{"formula": "HfO2", "sg": "P42/nmc", "case": "at 2 GPa", "xc": "HSE06", "computed minimum vertical band gap [eV]": 6.268, "measured": "HfO2 (phase not stated) at ambient pressure: smallest direct gap = 5.9 eV"}
{"formula": "trigonal MoWSSe3", "sg": "P3m1, #156", "case": "+1.6% uniaxial strain parallel to [11-20]", "xc": "PBE+D3(BJ)", "computed minimum vertical band gap [eV]": 1.213}
{"formula": "GeSnO3", "sg": "Amm2", "xc": "GW (G0W0@PBE)", "computed minimum vertical band gap [eV]": 3.210}
{"formula": "trigonal YAlO3", "sg": "P3m1, #156", "case": "under biaxial strain of +2% in the (0001) plane", "xc": "HSE06@PBE", "computed minimum vertical band gap [eV]": 4.593}
{"formula": "monoclinic WMgO4", "case": "under biaxial strain of -2% in the (010) plane", "xc": "HSE06@PBE", "computed minimum vertical band gap [eV]": 5.136, "measured": "unstrained WMgO4 (wolframite, P2/c): band gap = 4.06 eV (direct, optical absorption)"}
{"formula": "ZnSnO3", "sg": "R32", "case": "started as R32", "xc": "PBEsol", "computed minimum vertical band gap [eV]": 1.198, "measured": "ZnSnO3 (R-3): optical gap = 3.7 eV (at an unstated temperature, by optical absorption)"}
{"formula": "monoclinic ordered Sn0.625Ge0.375O", "sg": "Cm, #8", "case": "at a pressure of 1 GPa", "xc": "HSE06@PBE", "computed minimum vertical band gap [eV]": 2.387}
{"formula": "Bi3AsSe6", "case": "2D form", "xc": "PBE0@PBE", "computed minimum vertical band gap [eV]": 2.268}